Computed values

diamond cubic Si in Fd-3m was studied in RPBE, where its average volume per atom equals 21 Å³/atom. When it is measured, the volume is 20.02 Å³/atom (diffraction).
Within HSE06@PBE, Mg2GeSiN4 in Pc, no. 7 (+2% uniaxial strain along [100], other dimensions held) is found to have a calculated lowest direct band-gap energy E_dir of 4.997 eV.
iridium monosilicide in F-43m, no. 216 (at 12 GPa) was studied in DFT-PBEsol (remark: without LO-TO splitting), where its top zone-centre optical mode equals 463 1/cm.
CsCd4As3 in P4/mmm was studied in RPBE, where its calculated lowest direct band-gap energy E_dir equals 0.337 eV.
Ru2Si in Pnma, no. 62 was studied in DFT-PBEsol, where its density of states within about 0.4 eV of the Fermi energy equals 0.773 states/eV per atom.
Within SevenNet-0 (machine-learned potential), SrSi2 in P4132 (+2.25% biaxial strain in the (001) plane) is found to have a lowest q = 0 optical phonon frequency ν_opt (minus sign if imaginary) of 39.76 1/cm.
Within DFT (r2SCAN), Cs4CdPb3Br12 in Im-3m (+1.2% biaxial strain in the (001) plane) (remark: doubtful) is found to have a mh* (harmonic average over directions) of 0.337 mₑ.
Cd2AsI in P3m1 was studied in PBEsol+D3(BJ), where its lowest q = 0 optical phonon frequency ν_opt (minus sign if imaginary) equals 28.03 1/cm.
Within DFT-PBEsol, wurtzite aluminum antimonide is found to have a Hill-averaged shear modulus GH of 28.00 GPa, a VRH Young's modulus of 71.59 GPa, a c11 of 95.16 GPa, a c12 of 37.41 GPa and a c13 of 27.30 GPa. When AlSb (zincblende, F-43m) is measured, the shear modulus is 31.1 GPa (isotropic polycrystal average) and the Young's modulus is 79.4 GPa (isotropic polycrystal average).
H2CdGeO4 in Pm (-2% biaxial strain in the (001) plane) was studied in DFT-PBEsol, where its electron effective mass equals 0.26 mₑ.
Within DFT (r2SCAN), VNbCN in P3m1, no. 156 (+3% biaxial strain in the (0001) plane) is found to have a density of states within about 0.2 eV of the Fermi energy of 0.601 states/eV per atom, a mean magnitude of the group velocity on the Fermi surface of 3.408 10⁵ m/s, an energy difference ΔE with respect to the unstrained lattice of 35.66 meV atom⁻¹ and an average in-plane normal stress (+ tensile, − compressive) of 18.27 GPa.
Within DFT-PBE, WMoGe2Si2 in P4mm, no. 99 (+1% uniaxial strain along [110]) is found to have an average lateral strain of -0.142 %.
Within LAK, HgSnS2 in P4/mmm, no. 123 is found to have a density of states within about 0.2 eV of the Fermi energy of 0.202 states/eV per atom and a mean magnitude of the group velocity on the Fermi surface of 8.951 10⁵ m/s.
Au3In in Fm-3m, no. 225 was studied in DFT (r2SCAN), where its formation energy per atom equals -0.1 eV/atom.
PtFeNi6 in Fm-3m, no. 225 (-1.5% biaxial strain in the (001) plane) was studied in DFT-PBEsol, where its calculated band gap Eg equals 0.0 eV.
Within DFT-PBE, Y4Co16B3C in P-6m2, no. 187 is found to have a largest atomic spin magnetic moment of 1.660 Bohr magnetons.
SiGe in Cm (+2.4% uniaxial strain along [010]) was studied in CHGNet 0.3.0 (machine-learned potential), where its average volume per atom equals 22 Å³/atom.
ordered CdS0.2Se0.8 in Immm, no. 71 was studied in DFT (r2SCAN), where its theoretical density equals 6.701 g cm⁻³, its nearest-neighbor distance averaged over all atoms equals 2.800 Å, its unit-cell edge length a equals 3.992 Å, its unit-cell parameter b equals 5.653 Å, its c equals 19.98 Å and its ⟨d⟩ from the Cd site to its 6 NNs equals 2.826 Å.
MnP-type tungsten phosphide (+1.5% biaxial strain in the (001) plane) was studied in DFT-PBE, where its calculated band gap Eg equals 0.0 eV. In experiments on unstrained WP (Pnma), the band gap is 0 eV (a metal, no gap).
GeAs2S2Te2 in I-4m2, no. 119 was studied in DFT-PBE, where its average volume per atom equals 24 Å³/atom.
YNi2Si2 in I4/mmm (+2% uniaxial strain along [001]) was studied in DFT-PBE, where its density of states within about 0.2 eV of the Fermi energy equals 0.675 states/eV per atom, its energy difference ΔE with respect to the unstrained lattice equals 2.832 meV atom⁻¹ and its axial stress under uniaxial loading (tensile positive) equals 2.910 GPa.
Within PET-MAD-S 1.6 (machine-learned potential), Ba2BiTaO6 in Pmm2, no. 25 (+1% uniaxial strain along [001]) is found to have an average volume per atom of 18 Å³/atom.
beta-tin selenide in Cmcm, no. 63 (+1% biaxial strain in the (010) plane) was studied in DFT (LDA), where its average volume per atom equals 26 Å³/atom. Experiment gives unstrained SnSe (Fm-3m) a volume of 27.27 Å³/atom (diffraction).
InGa2PBi2 in P3m1, no. 156 was studied in PET-OMat-S (machine-learned potential), where its lowest q = 0 optical phonon frequency ν_opt (minus sign if imaginary) equals 24.96 1/cm.
PtGa4 in Fmmm was studied in DFT (r2SCAN), where its theoretical density equals 8.616 g cm⁻³, its nearest-neighbor distance averaged over all atoms equals 2.545 Å, its unit-cell edge length a equals 5.624 Å, its unit-cell parameter b equals 5.636 Å, its c equals 11.53 Å and its ⟨d⟩ from the Ga site to its 4 NNs equals 2.619 Å.
rhombohedral antimony in R-3m, no. 166 (at 4.5 GPa) was studied in PET-OMat-S (machine-learned potential) (remark: without LO-TO splitting), where its top zone-centre optical mode equals 143 1/cm. Measurements on Sb (A7 (Sb-I), R-3m) at ambient pressure find a highest zone-centre phonon of 149.8 cm⁻¹ (300 K, Raman spectroscopy).
Within DFT-PBEsol, Ca2AlTaO6 in P4/mmm, no. 123 (remark: doubtful) is found to have an electron effective mass of 0.39 mₑ.
Within PET-OMat-S (machine-learned potential), InGaAl2O6 in Cm, no. 8 (-3% biaxial strain in the (010) plane) is found to have an average volume per atom of 11 Å³/atom.
Within WC, ZnHgSeTe in P3m1, no. 156 is found to have an average volume per atom of 28 Å³/atom.
Within EAM (force field), Fe3CoPdNi in Amm2, no. 38 (+1.5% uniaxial strain along [001], other dimensions held) is found to have an energy difference ΔE with respect to the unstrained lattice of 1.371 meV atom⁻¹ and an axial stress under uniaxial loading (tensile positive) of 2.417 GPa.
Within WC, RbAgO in I4/mmm, no. 139 (-0.5% biaxial strain in the (100) plane) is found to have an electron effective mass of 0.51 mₑ.
In2GaAsSb2 in P3m1, no. 156 (at 3 GPa) was studied in DFT (LDA), where its lowest q = 0 optical phonon frequency ν_opt (minus sign if imaginary) equals 29.83 1/cm.